[DFT-PBEsol] β-MoSi2 (space group P6222), +2.4% uniaxial strain along [1-100] (remark: without LO-TO splitting): top zone-centre optical mode = 418 cm⁻¹; vs measured: unstrained MoSi2 (I4/mmm): highest zone-centre phonon = 440 cm⁻¹ (Raman scattering)
[DFT-PBEsol] CdZn3O4 (cadmium zinc oxide) (space group P3m1), at the lattice parameters of MgZn3O4: average nearest-neighbor distance = 1.944 Å, mean bond length between the Cd site and its 4 nearest neighbours = 2.109 Å
[rev-vdW-DF2] ScHO2 (space group Cmc21): energy relative to the R-3m phase = -49.96 meV per atom
[HSEsol] SbScSeTe2, 2D sheet: calculated band gap = 1.25 eV
[PET-OMAD-S (machine-learned potential)] NaLiLa2Se4 (sodium lithium lanthanum selenide) (space group P4/mmm): K_0 = 46 GPa
[HSE06@PBE] Sr2NCl (space group R-3m), +2% biaxial strain in the (0001) plane, other dimensions held: calculated minimum direct band gap = 3.068 eV
[DFT-PBEsol] SmB3O6 (samarium metaborate) (space group C2/c): V/N = 10.2 Å³/atom; vs measured: volume = 10.00 Å³/atom (diffraction)
[PBE+D3] Te4Se5 (space group P1), ordered P1 structure with 67% unlike-atom pairs (remark: doubtful: it includes the strain energy of another functional's geometry): ΔE_f = 0.02 eV atom⁻¹
[PBE+D3(BJ)] NbMo2ReS8 (niobium molybdenum rhenium sulfide) (space group P-6m2) (remark: doubtful): largest local magnetic moment (spin contribution) = 0.357 μ_B
[DFT-PBEsol] WIrCoNi (space group Pmmm): density of states within about 0.2 eV of the Fermi energy = 0.728 states/eV per atom, average v_F = 2.547 10⁵ m/s
[DFT (LDA)] In4Te2SeS (space group P3m1) (remark: doubtful: it includes the strain energy of another functional's geometry): ΔE_f = -0.37 eV atom⁻¹
[LAK] LiV2O4 spinel: net magnetization = 0.43 μ_B/atom